r²SCAN run on tantalum germanide Ta₅Ge₃ (I4/mcm) finished: average vacancy-set energy = 1.06 eV
r²SCAN run on potassium platinum oxide K₃PtO₄ (P2/c) finished: net magnetization = 0.00 μB/atom
HSE run on Li₂ZnGeS₄ (Pmn2₁) finished: calculated bandgap = 3.44 eV; vs experiment: Li2ZnGeS4 (β, monoclinic, Pc): band gap 3.49 eV
r²SCAN run on silver niobium oxide AgNb₂O₆ (Pbcn) finished: bulk modulus K = 126 GPa
r²SCAN run on rhodium titanium vanadium sulfide RhTi₃V₄S₁₄ (P3) finished: ρ = 3.78 g cm⁻³, decomposition energy (negative if stable) = 37 meV atom⁻¹, atomisation energy per atom = 4.83 eV/atom
r²SCAN+rVV10 run on magnesium palladium antimonide Mg₄Pd₅Sb₄ (R3m) finished: shear modulus μ = 34 GPa, Young's modulus of elasticity = 92 GPa
r²SCAN+U run on Li2HfVO4 (I-4m2) finished: atomic volume = 9.7 Å³/atom
r²SCAN run on trimanganese silicide (Mn₃Si) (Fm-3m) finished: atomic volume = 11.2 Å³/atom; vs experiment: volume 11.67 Å³/atom (diffraction)
r²SCAN run on molybdenum nickel boride MoNiB (Pnma), (0 1 3) slab, ISPIN = 1 finished: work function = 4.72 eV
r²SCAN+U run on copper vanadium oxide CuVO₄ (Imma) finished: bulk modulus K = 93 GPa
r²SCAN run on Zr₂VAl₃ intermetallic (R-3m) finished: atomic volume = 17.9 Å³/atom
r²SCAN run on manganese rhodium zinc antimonide MnRh₂ZnSb (P4/nmm) finished: ρ = 9.06 g cm⁻³, atomisation energy per atom = 4.09 eV/atom, DOS at the Fermi level = 0.371 per eV per atom
HSEsol run on Li₃CaMgPN₄ (P2₁/m) finished: calculated minimum direct energy gap = 3.69 eV, ρ = 2.91 g cm⁻³, decomposition energy (negative if stable) = 51 meV atom⁻¹
r²SCAN+rVV10 run on CsK3Si2As4 (C2/m) finished: bulk modulus K = 23 GPa
r²SCAN run on rubidium actinium fluoride Rb₂AcF₅ (Cmcm) finished: ρ = 5.17 g cm⁻³, atomisation energy per atom = 4.85 eV/atom
r²SCAN run on titanium vanadium osmium silicide Ti₇V₂Os₈Si₂ (I4/mmm), element: Si finished: surface energy for the energetically favored orientation and termination = 2.12 J m⁻², work function Φ for the most stable facet and termination = 4.88 eV, Si fraction of the lowest-energy surface in top view = 41 %
HSE06+D3 run on lead selenide (PbSe) (Cmcm) finished: formation energy per atom = -0.58 eV/atom; vs experiment: PbSe (Fm-3m): formation enthalpy -102.9 kJ/mol (298 K)
r²SCAN+rVV10 run on Li₄MgIn₂GeTe₄Se₄ (P-42m) finished: formation energy per atom = -0.86 eV/atom
r²SCAN run on B₂CN₂ (P3m1) finished: formation energy per atom = -0.98 eV/atom
HSE run on Ru₂O₂F₅ (P-1) finished: calculated bandgap = 1.21 eV
r²SCAN run on zirconium aluminum germanide Zr₃Al₆Ge (Cmmm) finished: shear modulus μ = 65 GPa, Young's modulus of elasticity = 160 GPa
GGA-PBEsol run on Sr₁₆Hf₁₅TeO₄₈ (P1), compare: mixture finished: V_PBEsol = 13.55 Å³/atom, PBEsol formation enthalpy ΔHf at 0 K = -3.321 eV/atom
an estimate of Ce³⁺'s light (PBEsol ΔSCF and a learned potential's force constants) run on gadolinium lutetium aluminum oxide GdLu₂Al₅O₁₂ (I4₁/acd) finished: estimated Stokes shift for trivalent cerium = 0.18 eV, estimated FWHM of each of the two Ce³⁺ emission bands at 300 K = 180 meV
r²SCAN run on strontium cadmium arsenide SrCd₂As₂ (P-3m1) finished: formation energy per atom = -0.79 eV/atom
DD-r²SCANH with spin-orbit coupling run on mercury beryllium oxide HgBeO₂ (I-42d) finished: calculated bandgap = 1.60 eV
r²SCAN+rVV10 run on Ga12SbP11 (Cm) finished: atomic volume = 20.7 Å³/atom
r²SCAN run on Na14Li (I4/m), (001) surface finished: work function = 2.77 eV
r²SCAN+rVV10 run on Sc₃Zr₇Pt₇Au₃Pb₇Sn₃ (R3m) finished: ρ = 11.28 g cm⁻³, decomposition energy (negative if stable) = 18 meV atom⁻¹, atomisation energy per atom = 5.57 eV/atom
HSE run on AsTe₃ (P-1) finished: calculated minimum direct energy gap = 0.45 eV, calculated Eg (with SOC) = 0.37 eV
r²SCAN run on manganese tantalum oxide MnTa₃O₆ (Immm), V_{O}× center finished: vacancy-induced Δμ_tot = 0.28 μ_B
r²SCAN run on titanium gallium boride Ti₇Ga₄B₈ (P-6m2) finished: ρ = 5.23 g cm⁻³, atomisation energy per atom = 5.78 eV/atom, DOS at the Fermi level = 0.293 per eV per atom
r²SCAN run on orthorhombic arsenic pentoxide finished: shear modulus μ = 45 GPa, Young's modulus of elasticity = 118 GPa